rock-salt SnS in Fm-3m was studied in SevenNet-0 (machine-learned potential), where its V/N equals 25.0 Å3/atom. As measured, SnS (Fm-3m) has a volume of 24.39 Å³/atom (diffraction).
α-titanium was studied in spline MEAM (force field), where its V/N equals 17.4 Å3/atom. Measurements on Ti (P63/mmc) find a volume of 17.66 Å³/atom (diffraction).
Within DFT-PBEsol, β-zirconium monosilicide is found to have a V/N of 17.2 Å3/atom. In experiments on ZrSi (Cmcm), the volume is 17.49 Å³/atom (diffraction).
Within rVV10, Cd2AsPSe6 in R3 is found to have a V/N of 26.0 Å3/atom.
Within DFT (r2SCAN), LiAgGa2Te4 in I-4 is found to have a V/N of 30.2 Å3/atom.
Within MACE-MPA-0 (machine-learned potential), ordered Mg0.5Zn0.5O in Cmmm is found to have a V/N of 12.8 Å3/atom.
InYAl2N4 (indium yttrium aluminum nitride) in P3m1 was studied in DFT-PBE, where its V/N equals 13.8 Å3/atom.
ordered InAs0.2Sb0.8 in I-4m2 was studied in PET-MAD-S 1.6 (machine-learned potential), where its V/N equals 33.6 Å3/atom.
Within Stillinger-Weber (force field), ordered CdS0.5Se0.5 in P3m1 is found to have a V/N of 26.2 Å3/atom.
TiMo4 in Fmmm was studied in EAM (force field), where its V/N equals 16.0 Å3/atom.
ordered Sb2Se1.5Te1.5 in P-1 was studied in PET-OMAD-S (machine-learned potential), where its V/N equals 28.9 Å3/atom.
vacancy-ordered double perovskite cesium hexachlorostannate was studied in DFT (r2SCAN), where its V/N equals 31.8 Å3/atom. As measured, it has a volume of 30.97 Å³/atom (diffraction).